iron sesquioxide [R-3c] by PBEsol -> lattice constant a 4.712 Å, length of lattice vector c 13.21 Å, density ρ 6.265 g/cm³, ⟨dNN⟩ 1.871 Å, shortest nearest-neighbor distance 1.871 Å [experimental value: Fe2O3 (hematite, R-3c): density = 5.12 g/cm³]
Mg-In compound MgIn5 [P-62m], (10-10)-oriented surface, slab thickness = 20.2 Å by r²SCAN (remark: doubtful: it includes the strain energy of another functional's geometry) -> surface energy γ 0.4 J/m²
In4Ga2TeSe5 [Cm], 2D slab, 1-layer slab by r²SCAN+rVV10 -> electron affinity (EA) 4.3 eV
(100)-oriented ordered Sn0.5Si0.5 surface [Pmma], H-terminated 8.4 Å slab by PBE -> electron affinity (EA) 3.5 eV
rock salt zirconium(III) nitride [Fm-3m] by MACE-MPA-0 (machine-learned potential) -> ΔHf -1.7 eV/atom [experimental value: formation enthalpy = -88 kcal/mol (rock-salt, 298 K)]
(110)-oriented ordered Sc0.5In0.5N surface [P4/mmm], slab thickness = 6.9 Å by HSE06 -> theoretical minimum direct energy gap 1.234 eV
hcp Zn [P63/mmc], (10-11) surface, 8.3 Å film by PBE+D4 -> E_vac − EF 4.2 eV [experimental value: Zn (P63/mmc): work function = 4.26 eV]
CuAu-ordered In0.5Ga0.5P [P-4m2] by PBE -> lattice constant a 4.037 Å, length of lattice vector c 5.760 Å
Ni-In-Bi compound Ni2InBi [Pmn2_1], (100)-oriented surface, slab thickness = 6.1 Å by PBE -> surface energy γ 0.9 J/m²
K2TlLi3I3Br3 [Cm] by PBEsol -> orientationally averaged electronic relative permittivity εr,∞ 3.916, static refractive index n(0) averaged over directions 1.979
Au-Ga compound AuGa [Pnma] by RPBE (remark: doubtful: it includes the strain energy of another functional's geometry) -> ΔHf -0.2 eV/atom
VSnO4 [Cmmm], neutral Sn vacancy, 24-atom cell, from the pure elements by LDA (remark: doubtful: it includes the strain energy of another functional's geometry) -> ΔEf 3.2 eV
Ga2PSb [P-4m2], under +1% of biaxial strain in the (001) plane by HSE06@PBE -> theoretical max. energy gap near EF 0.754 eV, theoretical energy of the lowest unoccupied state relative to the highest occupied state 0.754 eV
Ta-W-Mo compound TaWMo [Fmm2], (100)-oriented surface, slab thickness = 6.4 Å by PBE -> density of electronic states g(E) within roughly 0.2 eV on either side of the Fermi level 1.323 states/eV per atom
indium gallium telluride (In2GaTe3) [P-3m1] by WC -> density of electronic states g(E) within roughly 0.4 eV on either side of the Fermi level 0.449 states/eV per atom
Lu-Y-Ni-In compound LuYNi2In [Amm2] by MACE-MPA-0 (machine-learned potential) -> lowest zone-center optical phonon frequency (negative if imaginary) 78.42 cm⁻¹
CrSiTe3 [R-3] by rVV10 -> average volume per atom 28 Å³ per atom
(11-20)-oriented ordered Sc0.75Al0.25N surface [R-3m], slab thickness = 6.3 Å by SCAN -> electron affinity (EA) 2.3 eV
Ir-Rh compound IrRh2 [P-3m1], biaxially strained by -1.6% in the (0001) plane ({111} in cubic notation) by BLYP -> density of electronic states g(E) within roughly 0.4 eV on either side of the Fermi level 1.250 states/eV per atom
rock salt thallous bromide [Fm-3m] by optB88-vdW -> average volume per atom 38 Å³ per atom [experimental value: TlBr (Pm-3m): volume = 31.52 Å³/atom (diffraction)]
tin(II) oxide [Pmn2_1], 2D slab, 4 ML by rVV10 -> ⟨dNN⟩ 2.166 Å, geometric thickness (center to center of the outermost atoms) 20.41 Å, mean interlayer distance 5.906 Å
cesium silver fluoride (CsAgF3) [I4/mcm] by r²SCAN -> ΔHf -2.1 eV/atom
(11-20)-oriented ordered Cd0.5Hg0.5S surface [R3m], slab thickness = 4.1 Å by PBEsol -> surface energy γ 0.3 J/m²
WReS3Se [P3m1], point defect P_S (site 1 of 3), 16.7% P doping by RPBE -> density of electronic states g(E) within roughly 0.4 eV on either side of the Fermi level 0.245 states/eV per atom
(110)-oriented antifluorite disodium selenide surface [Fm-3m], slab thickness = 9.7 Å by HSE06@PBE -> ionization energy 5.3 eV
(110)-oriented L10 AuAg surface, slab thickness = 6.2 Å by PBE -> density of electronic states g(E) within roughly 0.2 eV on either side of the Fermi level 0.312 states/eV per atom
SnSi2Ge3 [I-4m2], (100) surface, 4.0 Å film, hydrogen-capped by RPBE -> electron affinity (EA) 3.0 eV
(11-20)-oriented ordered PbSe0.5Te0.5 surface [R-3m], slab thickness = 9.0 Å by HSE06@PBE -> theoretical minimum direct energy gap 1.506 eV [experimental value: bulk PbSe0.5Te0.5 (alloy, Fm-3m): band gap = 0.3 eV (300 K, optical gap)]
calcium zirconium cobalt silicide (CaZrCo4Si4) [C2/m], (010)-oriented surface, slab thickness = 3.8 Å by PBEsol -> surface energy γ 2.3 J/m²
YCd4SbS2O2 [P4/mmm] by PBEsol -> density of electronic states g(E) within roughly 0.4 eV on either side of the Fermi level 0.169 states/eV per atom
1T-titanium(IV) selenide by LDA -> density of electronic states g(E) within roughly 0.2 eV on either side of the Fermi level 0.326 states/eV per atom, mean carrier speed at the Fermi energy 4.252 10⁵ m/s
(10-10)-oriented Al6SbP2As3 surface [P31m], slab thickness = 6.0 Å by PBEsol -> electron affinity (EA) 4.5 eV